Calculated properties

- TaWN₂(112̄0) [P6̄m2, hexagonal], 8.7 Å thick layer: PBEsol density of states within about 0.2 eV of the Fermi level 0.345 states/eV per atom
- InGaSe2 [Cm], sheet, 2 layers: PET-OMat-S+D3(BJ) (machine-learned potential) cleavage energy 0.31 J/m²
- δ-TaNi₃(100), 8.5 Å thick layer: PBE surface energy 2.23 J/m²
- ordered GeS₀.₅Se₀.₅ [Pmc2₁, orthorhombic], sheet, 2-layer stack: rev-vdW-DF2 (remark: doubtful) ionization potential 4.77 eV [observed: GeS0.5Se0.5 (alloy, Pnma): ionisation energy 5.6 eV (XPS)]
- VO₂(B), (001) facet, 6.2 Å thick layer: r2SCAN work function 4.67 eV [observed: VO2 (P21/c): work function 4.81 eV]
- TiAg [P4/nmm], (100) surface, 8.5 Å film: LDA work function 3.99 eV
- HfZr₃CN₃ [R3m, rhombohedral]: LDA density of states within about 0.4 eV of the Fermi level 0.300 states/eV per atom
- ScIn2GaAl2N6 [Cm]: r2SCAN density 5.192 g/cm³, mean distance to the nearest neighbour 1.968 Å, lattice constant a 12.09 Å, lattice constant b 3.327 Å, lattice constant c 7.902 Å, β of the conventional cell 104.0 °
- C15 CaNi₂: PBEsol density of states within about 0.4 eV of the Fermi level 0.792 states/eV per atom
- MnP-type PdGe(001), 9.3 Å thick layer: PET-OMAD-S (machine-learned potential) surface energy 1.30 J/m²
- orthorhombic Mo₂C: PBE volume 12.5 Å³ per atom
- 2H-MoTe₂ [P6₃/mmc, hexagonal], sheet, 3-layer stack: HSE06@PBE electron affinity 3.62 eV [observed: MoTe2 (P63/mmc): electron affinity 4.14 eV (film, 5.6 nm, UPS valence edge combined with the Tauc gap)]